compound & space group & case & theory & volume per atom [Å³/atom] & observed \\
\hline
ordered W0.75Mo0.25S0.75Se1.25 & P3m1 & - & PBE+D3(BJ) & 19 & - \\
LiHTa2O6 & R3 & at a pressure of 1.5 GPa & DFT (PBE) & 10 & - \\
MoAl2 & I41/amd & under biaxial strain of +2% in the (001) plane & PET-OMAD-S (machine-learned potential) & 15 & - \\
NbTaRuCo5 & Pmm2 & at a pressure of 7.5 GPa & DFT (PBEsol) & 12 & - \\
MoSn2 & P6222 & - & DFT (PBE) & 20 & - \\
SnGe4Si & P3m1 & under biaxial strain of -2.25% in the (11-20) plane & MACE-MPA-0 (machine-learned potential) & 24 & - \\
TaWMo2S8 & Pmm2 & uniaxial [001] strain of -0.8% & GFN1-xTB (tight binding) & 17 & - \\
BAlP2 & P-4m2 & - & rVV10 & 16 & - \\
rock-salt SrO & Fm-3m & - & PET-OMat-S (machine-learned potential) & 18 & volume 17.01 Å³/atom (diffraction) \\
Cu2Co5Ni & P4/mmm & - & PET-OMat-S (machine-learned potential) & 11 & - \\
vacancy-ordered double perovskite cesium hexachloroplatinate & - & - & DFT-LDA & 27 & volume 29.35 Å³/atom (diffraction) \\
WVGe2 & Pmm2 & - & TPSS & 15 & - \\